Computed values

When TiFe₄Si₃ (P4/mmm) (+2% (001) biaxial strain) is calculated with hybrid DFT (HSE06), the computed band gap is 1.03 eV.

When CoPdSi2 (P21) is calculated with DFT (r2SCAN), the computed band gap is 0.00 eV.

When Ti3Co2Cu (P4/mmm) (+0.75% shear strain between [001] and [100]) is calculated with DFT-PBEsol, the computed band gap is 0.00 eV.

We ran DFT (LDA) on ZnSiSe (P3m1) (pressurized to 1 GPa) and found that its computed band gap is 0.00 eV.

When Au₅PtPdFe (Pmm2) is calculated with hybrid DFT (HSE06) (remark: not the ground state), the computed band gap is 0.00 eV.

We ran OFR2 on Ga₅Co₄Fe (P4/mmm) and found that its computed band gap is 0.00 eV.

In experiments on C10H8 (P21/c) at ambient pressure, the band gap is 5.5 eV (upper end of the quoted range of measured gaps). When C10H8 (P21/c) (at 0.5 GPa) is calculated with HSE06+D3, the computed band gap is 3.93 eV.

We ran hybrid DFT (HSE06) on In2SnCl4 (C2/m) and found that its computed band gap is 2.76 eV.

We ran SCAN on a two-dimensional crystal of AlScCl₆ (strained +3% along both in-plane axes) and found that its computed band gap is 4.28 eV.

We ran hybrid DFT (HSE06) on GaSc₅Te₄ (I4/m) (pressurized to 0.5 GPa) and found that its computed band gap is 0.00 eV.

We ran DFT-PBEsol on NiCoCeAs₂ (P4/nmm) and found that its computed band gap is 0.00 eV.

We ran MS-PBEl on NiCoRhV (Pmmm) (remark: doubtful) and found that its computed band gap is 0.00 eV.

When KGeP (P6₃mc) is calculated with evGW0@r2SCAN, the computed band gap is 1.67 eV.

We ran hybrid DFT (HSE06) on Lu2TaNbO8 (P-1) and found that its computed band gap is 5.12 eV.

When SnCoNb (P-62m) is calculated with DFT-PBEsol, the computed band gap is 0.00 eV.

We ran DFT-PBEsol on In₂CaSiO₆ (Cc) and found that its computed band gap is 2.15 eV.